Rb₄AuICl₂ (P2/m, monoclinic) was studied in PBEsol, where its V/N equals 39.6 Å³/atom.

Within PBEsol, RbMgTeI (P3m1, trigonal) is found to have a V/N of 39.4 Å³/atom.

Within r²SCAN, MgCu₂Se₂ (R-3m, rhombohedral) is found to have a V/N of 18.0 Å³/atom.

MgNbCuNi (F-43m, cubic) was studied in SevenNet-l3i5 (machine-learned potential), where its V/N equals 14.4 Å³/atom.

Within PBEsol+D3, Hg3Te2Cl2 (I213) is found to have a V/N of 24.5 Å³/atom. Experiment gives Hg3Te2Cl2 (I213) a volume of 29.01 Å³/atom (diffraction).

Zn₂Hg₂SeS₃ (P1, triclinic) was studied in r2SCAN+rVV10, where its V/N equals 22.5 Å³/atom.

Al₆P₅Sb (P3m1, trigonal) was studied in r²SCAN, where its V/N equals 21.9 Å³/atom.

calcite-type GaBO₃ (uniaxial strain ∥ [0001]: +1.6%) was studied in PBEsol, where its V/N equals 8.7 Å³/atom. Experiment gives unstrained GaBO3 (R-3c) a volume of 8.53 Å³/atom (100 K, diffraction).

Within HSE06, InAl₂NAs₂ (Imm2, orthorhombic) is found to have a V/N of 19.6 Å³/atom.

Ru₃RhAl₄ (Cmmm, orthorhombic) was studied in PBEsol, where its V/N equals 13.1 Å³/atom.

Sr₂Pd (I4/mmm, tetragonal) was studied in rMS-RPBEl, where its V/N equals 36.6 Å³/atom.

SrCaCdS₃ (C2/c, monoclinic) was studied in MACE-MPA-0+D3(BJ) (machine-learned potential), where its V/N equals 23.1 Å³/atom.

CsKYInCl6 (R3) was studied in PBEsol, where its V/N equals 33.1 Å³/atom.

Y2Cu2Sn (Cmmm) was studied in PET-OMat-S (machine-learned potential), where its V/N equals 21.2 Å³/atom.

RbMgSbI6 (P312) (at 6 GPa) was studied in BEEF-vdW, where its V/N equals 36.5 Å³/atom.

AuCuGa₂Se₄ (I-42m, tetragonal) was studied in PET-MAD-S 1.6+D3(BJ) (machine-learned potential), where its V/N equals 22.7 Å³/atom.

Within OFR2, Y₃PdZn₂ (P-3m1, trigonal) is found to have a V/N of 21.5 Å³/atom.

Cs₂ClBr (P4/mmm, tetragonal) was studied in TPSS, where its V/N equals 48.2 Å³/atom.

Cu₄SnP₁₀ (R3m, rhombohedral) was studied in r²SCAN, where its V/N equals 18.1 Å³/atom.

LaTiNi2 (Amm2) was studied in HSE06, where its V/N equals 18.0 Å³/atom.

Within r²SCAN, GaAlBi₂ (R3m, rhombohedral) is found to have a V/N of 32.1 Å³/atom.

Nb5Pd (Cmmm) (+1% biaxial strain in the (010) plane) was studied in r²SCAN, where its V/N equals 17.6 Å³/atom.

Within HISS, ScGeIO₆ (P312, trigonal) is found to have a V/N of 13.0 Å³/atom.

PtAg (P-6m2) was studied in MS2, where its V/N equals 15.6 Å³/atom.